- Y2W3O12 (yttrium tungstate) (space group #32): r²SCAN cell volume per atom 16.8 Å^3/atom
- GaNbO4 (space group C2/m): r2SCAN+rVV10 cell volume per atom 12.4 Å^3/atom; vs measured: GaNbO4 (C2): volume 12.59 Å³/atom (diffraction)
- ordered Sn0.5Ge0.5Se0.5S0.5 (space group #11): r2SCAN+rVV10 cell volume per atom 24.2 Å^3/atom
- Bi7Hf18Rh2 (space group #189): r²SCAN cell volume per atom 22.2 Å^3/atom
- Al3LaZn (space group #107): r²SCAN cell volume per atom 20.3 Å^3/atom
- NbRu2Y2 (space group #43): r²SCAN cell volume per atom 21.4 Å^3/atom
- MgN3Ti2 (space group #71): r²SCAN cell volume per atom 9.6 Å^3/atom
- Au2Cd3 (space group #164): r2SCAN+rVV10 cell volume per atom 20.8 Å^3/atom
- Ta3Tc (space group #129): r²SCAN cell volume per atom 16.9 Å^3/atom
- LiSSn (space group #12): r²SCAN cell volume per atom 25.6 Å^3/atom
- NNa2 (space group #129): rev-vdW-DF2 cell volume per atom 24.3 Å^3/atom
- chalcopyrite BCuTe2: r²SCAN cell volume per atom 21.6 Å^3/atom
- BiInSnGeTe6 (space group P-3): r2SCAN+rVV10 cell volume per atom 33.7 Å^3/atom
- RbKMoO4 (space group C2/m): r2SCAN+rVV10 cell volume per atom 18.5 Å^3/atom
- BiHf3 (space group #86): r2SCAN+rVV10 cell volume per atom 22.8 Å^3/atom
- AlGaSe3 (space group #160): r2SCAN+rVV10 cell volume per atom 22.8 Å^3/atom
- Na4Pb2Sb2IBr (space group R3m): HSE06+D3 cell volume per atom 29.4 Å^3/atom
- Ga2Se5 (space group #87): HSE06 cell volume per atom 25.6 Å^3/atom
- Ge2Te3 (space group R-3): r2SCAN+rVV10 cell volume per atom 33.6 Å^3/atom
- CuF2Li3O2 (space group #12): r2SCAN+rVV10 cell volume per atom 8.5 Å^3/atom
- F9Li5Mg2O2Sr2 (space group #63): r²SCAN cell volume per atom 10.8 Å^3/atom
- NiSeS (space group Imma): r2SCAN+rVV10 cell volume per atom 18.2 Å^3/atom
- Zr2Ge (space group I4/mcm): GGA-PBEsol cell volume per atom 19.4 Å^3/atom
- AgS2Sc (space group #164): r2SCAN+rVV10 cell volume per atom 19.0 Å^3/atom
- TaRe2B (space group I-4): r²SCAN cell volume per atom 13.2 Å^3/atom
- SiP (silicon phosphide) (space group #87): r²SCAN cell volume per atom 21.2 Å^3/atom; vs measured: SiP (Cmc21): volume 20.64 Å³/atom (293 K, diffraction)
- InNaPb2 (space group #123): r²SCAN cell volume per atom 27.9 Å^3/atom
- MgGaAl4 (space group Cmcm): optB86b-vdW cell volume per atom 17.5 Å^3/atom
- MgOSb2 (space group #53): r²SCAN cell volume per atom 20.4 Å^3/atom
- K8Mo7NbO24 (space group #221): r²SCAN cell volume per atom 12.1 Å^3/atom
- CrNbO4 (chromium niobate) (space group #2): HSEsol cell volume per atom 10.4 Å^3/atom
- Al8GaK3 (space group #119): r²SCAN cell volume per atom 25.3 Å^3/atom